1. HfN₃TiZr (space group P6̄m2): PET-OMAD-S (machine-learned potential) bulk modulus B0 243 GPa
2. AlInNSb (space group Pmm2): DFT-PBEsol bulk modulus B0 77 GPa
3. MgO₃Ti (space group R3̄), fixed MgSiO₃ cell: DFT-PBEsol bulk modulus B0 313 GPa [lab value: MgO3Ti (R-3): bulk modulus 161 GPa (single crystal, high-pressure single-crystal X-ray diffraction)]
4. GeHf₂O₆ (space group C2): MACE-MPA-0 (machine-learned potential) bulk modulus B0 21 GPa
5. Cd₂HgTe₃ (space group P3m1): PET-MAD-S 1.6 (machine-learned potential) bulk modulus B0 38 GPa
6. CsFGeI₂ (space group P4/mmm): DFT-PBEsol bulk modulus B0 29 GPa
7. Sn2SbCl (space group P-6m2): DFT (LDA) bulk modulus B0 45 GPa
8. Ga8P7Sb (space group Cm): PET-OMat-S (machine-learned potential) bulk modulus B0 68 GPa
9. Al₄CuZr (space group Cmme): PET-MAD-S 1.6 (machine-learned potential) bulk modulus B0 90 GPa
10. InGa3Al2N6 (space group P3m1): MACE-MPA-0 (machine-learned potential) bulk modulus B0 162 GPa
11. CuAu-I ordered As₂GaIn (space group P4̄m2): DFT-PBEsol bulk modulus B0 61 GPa
12. N₄Sc₃Ti (space group Pm3̄m), fixed YSc₃N₄ cell: SevenNet-0 (machine-learned potential) bulk modulus B0 135 GPa
13. HgNaSb (space group P6₃/mmc): PET-MAD-S 1.6+D3(BJ) (machine-learned potential) bulk modulus B0 32 GPa
14. CGeNbSn (space group Pmm2): PET-OMat-S (machine-learned potential) (remark: doubtful: it relaxed to a cell whose proportions differ from the given one's by over 8%) bulk modulus B0 79 GPa
15. TeZn: DFT-r2SCAN bulk modulus B0 50 GPa [lab value: bulk modulus 50.9 GPa]
16. C₅Hf₂Ti₃ (space group R3̄m): PET-MAD-S 1.6 (machine-learned potential) bulk modulus B0 226 GPa
17. Pb6S5Se (space group P-3m1): DFT (LDA) bulk modulus B0 64 GPa
18. AsNbO₆Pb (space group P312): MACE-MPA-0 (machine-learned potential) bulk modulus B0 94 GPa
19. B2 IrAl (space group Pm-3m): DFT-r2SCAN bulk modulus B0 254 GPa
20. Sc₂Se₃ (space group R3̄m): PBE+D3(BJ) bulk modulus B0 39 GPa
21. Cr₃Pb (space group Pm3̄n): MACE-MPA-0 (machine-learned potential) bulk modulus B0 141 GPa
22. Ru₃Ta (space group Pm3̄m): DFT-r2SCAN bulk modulus B0 293 GPa
23. 4H-Au (space group P6₃/mmc): EAM (force field) bulk modulus B0 166 GPa [lab value: Au (Fm-3m): bulk modulus 173.5 GPa (single crystal, from literature single-crystal elastic constants)]
24. GeMgSeTe (space group P4/mmm): PET-OMAD-S (machine-learned potential) bulk modulus B0 58 GPa
25. WC-type CCr (space group P6̄m2): MACE-MPA-0 (machine-learned potential) bulk modulus B0 291 GPa
26. ORu₃ (space group P3̄1c): PET-OMAD-S (machine-learned potential) bulk modulus B0 272 GPa
27. O₆PbSrZr₂ (space group Pmm2): MACE-MPA-0+D3(BJ) (machine-learned potential) bulk modulus B0 138 GPa
28. ScGaO3 (space group P63cm): DFT-PBEsol bulk modulus B0 191 GPa
29. C₅GeSi₅Sn (space group P3): PET-OMat-S (machine-learned potential) bulk modulus B0 158 GPa
30. Cu₂O₅Zn₃ (space group R3m): SevenNet-l3i5 (machine-learned potential) bulk modulus B0 127 GPa
31. As₂Pt (space group C2/c): DFT-PBE bulk modulus B0 88 GPa [lab value: As2Pt (cubic pyrite, Pa-3): bulk modulus 224 GPa (powder, synchrotron X-ray diffraction in diamond anvil cell)]
32. AlGa₂N₃ (space group Imm2): DFT-PBE bulk modulus B0 178 GPa